DFT results

L12 Fe₃Ga (space group Pm3̄m) (-1% (001) biaxial strain) was studied in LAK, where its average volume per atom equals 13.1 Å³ per atom. When unstrained Fe3Ga (Pm-3m) is measured, the volume is 12.45 Å³/atom (diffraction).

tetragonal Mn₃PtN (space group P4̄m2) was studied in rev-vdW-DF2, where its net magnetic moment μ equals 0.00 Bohr magnetons per atom.